Calculated properties

At the r2SCAN+rVV10 level, C14H2F10N2O2 (space group P21/c) shows a volume of 10.9 Å³ per atom.
According to r2SCAN+rVV10, NH4LiPO3F (lithium ammonium monofluorophosphate) (space group No. 14) has a volume of 8.6 Å³ per atom. In experiments on it, the volume is 9.00 Å³/atom (diffraction).